First-principles data

Calculations on Rb2MnS2 (Ibam) with r2SCAN+rVV10 yield a volume of 28.7 Å³/atom. In experiments on it, the volume is 29.44 Å³/atom (diffraction).